Computed values

| Compound | Symmetry | Case | experiment | Functional | Remark | Result |
|---|---|---|---|---|---|---|
| indium gallium arsenide In₂GaAs₃ | I4̄m2 | (100) slab, 6.3 Å film | - | PBEsol | - | valence band maximum below the vacuum level 4.89 eV |
| As2 S6 Ti1 Tl2 | P3̄ | - | - | r2SCAN | - | theoretical bandgap 1.06 eV |
| MoSi2-type Ti₂Zn (001) | - | 10.7 Å film | - | PBEsol | - | surface formation energy 2.51 J m-2 |
| RhSn | P213 | (001) surface, 10.2 Å film | - | LDA | - | average distance from each atom to its closest neighbor 2.621 Å; slab thickness between the outermost nuclei 8.583 Å; min. internuclear distance 2.578 Å |
| alpha-stannous oxide | P4/nmm | freestanding sheet, 5 layers | SnO (P4/nmm): electron affinity 3.8 eV (printed film about 4 nm thick, UPS) | PBE+D3(BJ) | - | CBM depth below vacuum 3.99 eV |
| In1 Ni2 O6 Sb1 | R3 | neutral Sb-on-Ni antisite defect (site 2 of 2), 40-atom cell | - | PBE | not the ground state | M_tot per cell 13.07 Bohr magnetons; largest on-site spin moment 1.535 Bohr magnetons |
| ordered W₀.₇₅Mo₀.₂₅S₁.₇₅Se₀.₂₅ | P3m1 | neutral Se vacancy defect, 48-atom cell, from the pure elements | - | PBE+D3(BJ) | - | energy of formation 2.69 eV |
| Ru2FeSn | Fm-3m | (110) surface, 6.5 Å film | - | PBE | - | workfunction 4.35 eV |
| cesium silver titanium telluride Cs₂Ag₂TiTe₄ | P4₂/mcm | - | - | PBEsol | - | theoretical bandgap 0.89 eV |
| CuO | P42/mmc | - | CuO (C2/c): volume 10.13 Å³/atom (diffraction) | PBE | - | cell volume per atom 11.4 Å3/atom |
| hafnium tungsten nitride HfWN₂ | P6̄m2 | - | - | PBEsol | - | density of states within about 0.2 eV of the Fermi energy 0.392 states/eV per atom; average Fermi velocity 6.236 10⁵ m/s |
| ordered In₀.₂Ga₀.₈As (100) | Imm2 | 6.2 Å film | - | LDA | - | valence band maximum below the vacuum level 5.06 eV |